Calculated properties

At the DFT (PBEsol) level, CoNiZnSn (#216) shows a lowest optical phonon frequency at Γ (imaginary shown as negative) of 155.1 cm-1.
At the rVV10 level, HfZrSnS6 (#8) shows a bulk elastic modulus of 36 GPa.
At the hybrid DFT (HSE06) level, alpha-tellurium(IV) oxide (#92) (-3% biaxial strain in the (110) plane) shows a calculated min. direct gap of 4.120 eV. As measured, unstrained TeO2 (alpha-TeO2 (paratellurite), P41212) has a smallest direct gap of 3.79 eV (powder, diffuse reflectance spectroscopy).
At the revTPSS level, MnPd2Pt (#123) shows a formation energy from the elements of -0.29 eV/atom.
At the GAM level, CuCdAlTe3 (#8) shows a calculated VBM–CBM gap of 0.36 eV.
At the DFT (r2SCAN) level, GaMoO4F (#129) shows a lowest optical phonon frequency at Γ (imaginary shown as negative) of -81.28 cm-1.
At the PET-MAD-S 1.6 (machine-learned potential) level, TiWPtAl3 (#38) (-2% uniaxial strain along [010]) shows a volume of 15.0 Å³/atom.
According to DFT (r2SCAN), Ta2PdRu5Si4 (#139) has a volume of 13.7 Å³/atom.
According to hybrid DFT (HSE06), lithium aluminum diselenide (#140) has a calculated VBM–CBM gap of 3.34 eV. Experiment gives LiAlSe2 (Pna21) a band gap of 3.6 eV (powder, optical band gap).
At the DD-r2SCANH level, GaPbIO6 (#149) (+1% biaxial strain in the (0001) plane, other dimensions held) shows a calculated VBM–CBM gap of 3.98 eV.
According to DFT (LDA), HfIn2Al (#119) has a calculated VBM–CBM gap of 0.00 eV.
At the DFT (r2SCAN) level, yttrium vanadate (#141) shows a bulk elastic modulus of 141 GPa. Experimentally, it has a bulk modulus of 138 GPa.
According to hybrid DFT (HSE06), HfMnRu2 (#123) (on the lattice of NbMnRu2) has a magnetic moment per atom of 0.89 μB per atom.
According to hybrid DFT (HSE06), AgBTeSe (#24) has a volume of 21.5 Å³/atom.
According to vdW-DF3-opt2, Sr6ZrO8 (#225) has a calculated VBM–CBM gap of 3.78 eV.
At the optB88-vdW level, NaCl-type cadmium(II) selenide (-2% biaxial strain in the (001) plane) shows a volume of 23.0 Å³/atom. When unstrained CdSe (P63mc) is measured, the volume is 28.05 Å³/atom (diffraction).
At the DFT (LDA) level, TiSiO4 (I-4m2) shows a formation energy from the elements of -3.10 eV/atom.
According to DFT (PBEsol), HfMoNiSi2 (#119) (remark: doubtful: the cell is unstable against strain in DFT) has a C11 of 162.6 GPa, a C12 of 199.5 GPa, a C13 of 165.8 GPa, a C33 of 286.7 GPa and a C44 of 64.41 GPa.
According to DFT (r2SCAN), YTa2Ru3 (#123) has a volume of 17.2 Å³/atom.
At the MEAM (force field) level, D022 VNi3 (+1.5% biaxial strain in the (001) plane) shows a lowest optical phonon frequency at Γ (imaginary shown as negative) of 166.1 cm-1.
At the r2SCAN+D4 level, CsNaPH (#156) (at 1 GPa) shows a static k value of 8.5.
At the DFT (PBEsol) level, Na2Pt2P2SO7 (Cm) (remark: doubtful) shows a m_e* of 1.10 m₀.
At the PBEsol+D3(BJ) level, Au2In2Se3S (#6) (remark: doubtful: it relaxed to a cell whose proportions differ from the given one's by over 8%) shows a m_e* of 0.26 m₀.
At the DFT (r2SCAN) level, NbIr3 (Pm-3m) (+1.5% biaxial strain in the (001) plane) shows a D_calc of 18.42 g/cm³, a nearest-neighbor distance averaged over all atoms of 2.762 Å, a minimum distance from Ir to its nearest neighbors of 2.762 Å, a distance from Ir to its farthest first-shell neighbor of 2.799 Å and an out-of-plane strain normal to (001) of -1.176 %. As measured, unstrained NbIr3 (L12, Pm-3m) has a density of 18.8 g/cm³.